Crystal	Space group	Case	Theory	Volume [Å³ per atom]	experiment
Ba3 La1	I4/mmm	-	MACE-MPA-0 (machine-learned potential)	53.3	-
La1 Mn2 Sb2	P-3m1	-	MACE-MPA-0 (machine-learned potential)	26.3	-
Pt2ZnGa2	P-3m1	-	r²SCAN	16.2	-
Al2 As1 Ga2 N3	P3m1	under biaxial strain of +3% in the (0001) plane	PET-MAD-S 1.6 (machine-learned potential)	13.7	-
Ag1 Al1 Ga1 Ru1	F-43m	-	optB88-vdW	15.0	-
Si1 Ta1	Cmcm	-	AM05	14.9	-
At3 Ca5 P3 Sr1	Cm	under 6 GPa pressure	r²SCAN	27.8	-
LiLa2CuO2Se2	P-4m2	-	r²SCAN+D3(BJ)-ATM	18.2	-
Al2 As2 Ga1 Sb1	I-4m2	-	PBEsol	24.8	-
Cl4 Cs2 Rb1 Tl1	I4/mmm	-	PBEsol	37.3	-
Ta1 W4	I4/mmm	-	EAM (force field)	16.2	-
rocksalt ZnO	-	-	MACE-MPA-0 (machine-learned potential)	10.2	ZnO (P63mc): volume 11.90 Å³/atom (293 K, diffraction)
Pb1 S5 Sn4	R-3m	-	PBEsol	24.1	-
C3 Mo2 Nb3 Ta1	P3m1	-	r²SCAN	13.5	-
K1 La1 Te2	R3m	-	PBEsol	38.1	K1 La1 Te2 (R-3m): volume 38.36 Å³/atom (diffraction)
Al1 Ni1 Zn1 Zr1	P-3m1	-	LDA	14.9	-
Al9 Cu2 Sr1	P6/mmm	-	HSE06	18.4	-
UCdNAs	R-3m	-	PET-OMat-S (machine-learned potential)	19.6	-
Pd5 Sr1	P6/mmm	-	AM05	18.1	volume 18.66 Å³/atom (diffraction)
In5P3As2	C2	-	r²SCAN+SOC	26.8	-
Ge1 Hf2	I4/mcm	-	HSE12s	19.4	-
Ag1 Ga6 Pt1	P-6m2	-	PBEsol	17.0	-
MgCdSn2Bi4	I-4	-	HSE06	37.8	-
Ag2 Al1 Ga1 O4	I-4	-	HSE12	13.1	-
Ag3 P2 Pt3 Y2	Fmm2	-	WC	18.2	-
Ta3In	P4/mmm	+1.2% biaxial strain in the (100) plane	mBEEF	18.5	-
Zn3Se2Te	P3m1	-	PBEsol	24.1	-
Fe1 Ru1 Sc1 Ti1	F-43m	-	AM05	14.2	-
Sr2ScTaO6	P4/mmm	-	SevenNet-0 (machine-learned potential)	13.6	-
AuPd	P3m1	-	MACE-MPA-0 (machine-learned potential)	16.8	-
Ge1 Ti1 W1	I4mm	-	r²SCAN	15.5	-
Ag1 I5 Na4	Immm	-	vdW-DF3-opt1	31.3	-